GGA-PBEsol predicts that SrGaGeH (P3m1) (remark: without LO-TO splitting) has an ω$_{max}$(Γ) of 1135 cm⁻¹. MACE-MPA-0 (machine-learned potential) gives Ru$_4$TiAl$_3$ (#229) a speed of sound (shear waves, polycrystal) of 3.793 km s⁻¹ and a θ$_D$ from the mean sound velocity of 520.9 K. GGA-PBEsol predicts that BaCd$_2$Sb$_2$ (#164) (remark: without LO-TO splitting) has an ω$_{max}$(Γ) of 139 cm⁻¹. r²SCAN gives α-Mg (under biaxial strain of -1.5% in the (0001) plane) an electrical resistivity at 300 K of 4 uOhm cm. When unstrained Mg (P63/mmc) is measured, the resistivity is 4.46 μΩ cm (298 K, 99.80% pure). GGA-PBE gives SrAlSiH (#156) ((0001) plane strained biaxially by -2.25%, remaining dimensions unchanged) an E$_{strain}$ of 11.70 meV per atom and a direction-averaged in-plane stress σ$_{ip}$ (positive for tension) of -4.559 GPa. GGA-PBEsol gives ZnSe (P = 1 GPa) an a of 5.604 Å, a density of 5.449 g/cm^3, a mean nearest-neighbor separation of 2.426 Å, a minimum first-shell coordination distance d$_{min}$ of Zn of 2.426 Å, a longest Zn bond length in the first coordination shell of 2.426 Å and a volume strain ε$_V$ of -1.431 %. When ZnSe (F-43m) at ambient pressure is measured, the density is 5.27 g/cm³ (300 K). When ZnSe (zincblende, F-43m) at ambient pressure is measured, a = 5.67 Å (300 K). DFT-LDA gives CaGe$_2$ (#139) an average DOS within approximately ±0.2 eV of the Fermi level of 0.473 states/eV per atom and an average band velocity magnitude at E$_F$ of 5.954 10⁵ m/s. DFT-LDA predicts that Sc2InN3 (P-3m1) has a calculated VBM–CBM gap of 0.9 eV. PET-OMAD-S (machine-learned potential) gives rock-salt NbC (Fm-3m) (at 6 GPa) an isotropic shear modulus μ (Hill approximation) of 145.1 GPa, an aggregate Young's modulus Y (VRH) of 374.3 GPa, a single-crystal elastic constant C11 of 599.9 GPa, a single-crystal elastic constant C12 of 144.3 GPa, a single-crystal elastic constant C44 of 106.5 GPa and an isotropic Poisson ratio (VRH) of 0.289. Measurements on NbC (B1, Fm-3m) at ambient pressure find a shear modulus of 188 GPa (300 K). Measurements on NbC (Fm-3m) at ambient pressure find a Young's modulus of 580 GPa and a Poisson's ratio of 0.22 (experiment of Brown et al. 1966). Measurements on NbC (rock salt, Fm-3m) at ambient pressure find a C11 of 620 GPa (single crystal), a C12 of 200 GPa (single crystal) and a C44 of 150 GPa (single crystal). PET-OMat-S (machine-learned potential) predicts that MoGeSi (#129) has a B$_0$ of 167 GPa. PET-OMAD-S (machine-learned potential) predicts that NiAs-type TiAs (#194) has a V/N of 17 Å^3/atom. GGA-PBEsol gives GaBPSb (#156) (-3% uniaxial deformation along [0001]) (remark: doubtful) a uniaxial stress (tension positive) of -7.520 GPa. WC gives CsAu$_3$Te$_2$ (#164) a conduction-band effective mass of 0.30 m0. PET-OMAD-S (machine-learned potential) predicts that MgZnO$_2$ (#166) has a V/N of 10 Å^3/atom. HSE predicts that AlGaP$_2$ (#115) (remark: doubtful: it includes the strain energy of another functional's geometry) has a ΔH$_{mix}$ relative to AlP (F$\bar{4}$3m) and GaP (F$\bar{4}$3m) of 2.425 meV per atom. GGA-PBEsol predicts that AlTiCN (P3m1) has a ΔH$_f$ of -0.8 eV/atom.